formula, space group, method, result, measured
BiBaK, P-62m, r²SCAN+rVV10, enthalpy of formation -0.88 eV atom⁻¹, -
AgO, P21/c, r²SCANh, computed bandgap 0.79 eV, band gap 1.1 eV (upper end of a quoted experimental range)